HSEsol run on CsCl-type CsAu [Pm-3m, no. 221] finished: cell length a = 4.223 angstrom; vs experiment: a = 4.262 Å (diffraction)
r2SCAN+rVV10 run on MnWO4 [P2/c, no. 13] (remark: with HSE06's ε∞) finished: highest Γ phonon frequency (with NAC) = 880 cm-1